Simulation summary

triclinic Si₆C₄SnGe (space group P1, no. 1) | PBEsol (remark: doubtful: the cell and its end members may not have kept one structure) | energy of mixing ΔE_mix (reference states: Si₃C₂Ge and Si₃C₂Sn, both in space group P21) 15.83 meV per atom
MgGeBr₆, Fe_Ge in a sheet, 1-in-4 replacement | PBE | M_tot per cell 2 μ_B | highest spin moment of any atom 1.897 μ_B
tetragonal LaRhSi₃ (space group I4mm, no. 107) | r²SCAN | lattice parameter a 4.272 Å | lattice parameter c 9.863 Å | density 6.016 g/cm³ | mean nearest-neighbour distance 2.538 Å | smallest interatomic separation 2.384 Å [experimental value: a = 4.269, c = 9.836 Å (BaNiSn3-type tetragonal, 300 K, powder X-ray diffraction)]
monoclinic ZrSnS₄ (space group P2/m, no. 10) | optB88-vdW | density of states N(E) averaged over approximately E_F ± 0.4 eV 0.110 states/eV per atom
trigonal TiMoC (11-20) (space group P3m1, no. 156), 7.5-Å-thick slab | PBE | surface energy per unit area 2.95 J/m²
tetragonal BaSrTa₂N₂O₄ (space group I-42m, no. 121) | PBE (remark: doubtful: the cell and its end members may not have kept one structure) | energy of mixing ΔE_mix (reference states: SrTaNO₂ and BaTaNO₂, both in space group I4/mcm) 11.20 meV per atom
PbSnSTe (space group R3m), (11-20) surface, 4.4 Å film | PBE | surface energy per unit area 0.13 J/m²
trigonal Zn₆SeS₂Te₃ (space group P31m, no. 157) | PBE | cell volume per atom 25.3 Å^3/atom